Co4Ga3Ge in No. 123, +1% uniaxial strain along [110] by r²SCAN+rVV10 -> calculated bandgap energy 0.00 eV
CuNbVO6 in No. 1 by DD-RSH-CAM -> calculated bandgap energy 4.77 eV
MoSSe in No. 8, +2.25% biaxial strain in the (100) plane, other dimensions held by HSE06+D3(BJ) -> calculated bandgap energy 1.07 eV; vs measured: MoSSe (Janus 1H monolayer, P3m1): optical gap = 1.75 eV (monolayer, 77 K, photoluminescence)
GaAl2Sb3 in No. 44 by DSH -> calculated bandgap energy 1.44 eV